| Compound | Space group | Case | Functional | Volume [Å³/atom] | measured |
|---|---|---|---|---|---|
| hexagonal zinc sulfide | - | - | DFT-LDA | 19 | volume = 19.81 Å³/atom (diffraction) |
| orthorhombic ZrV5 intermetallic | Cmmm, #65 | - | GGA-PBEsol | 14 | - |
| rhombohedral cesium indium oxide (CsInO2) | R-3m, #166 | - | r2SCAN+D4 | 17 | - |
| In2Al2NP3 | Amm2 | -1.5% biaxial strain in the (001) plane | PBEsol+D3(BJ) | 19 | - |
| orthorhombic W2RuNi intermetallic | Pmm2, #25 | +2% uniaxial strain parallel to [001] | AM05 | 14 | - |
| monoclinic Ba2Ag5LaSe5S | Cm, #8 | under biaxial strain of +0.5% in the (010) plane | r²SCAN | 26 | - |
| trigonal MoSiGe | P3_212, #153 | - | r²SCAN | 14 | - |
| hexagonal Mo3Rh intermetallic | P6_3/mmc, #194 | - | GGA-PBEsol | 15 | - |
| rhombohedral beryllium mercury cadmium sulfide (BeHgCd2S4) | R3m, #160 | - | r2SCAN-L | 23 | - |
| CdCuTeF | P4/nmm | - | SCAN+rVV10 | 18 | - |
| tetragonal titanium tantalum sulfide (TiTaS) | P4/nmm, #129 | - | r2SCAN+D3(BJ) | 16 | - |
| tetragonal PtAu4 intermetallic | I4/m, #87 | - | vdW-DF | 18 | - |